- cubic Na2LiInF6 [Fm-3m]: r²SCAN volume 13.0 Å³ per atom
- tetragonal Sc2InN3 [P4/mmm], uniaxially strained by +4.5% along [001]: MACE-MPA-0 (machine-learned potential) volume 12.3 Å³ per atom
- zinc-blende SiGe: PBE volume 21.9 Å³ per atom
- wurtzite gallium monophosphide, uniaxially strained by -1.2% along [11-20]: rVV10 volume 21.0 Å³ per atom; vs expt.: unstrained GaP (F-43m): volume = 20.24 Å³/atom (diffraction)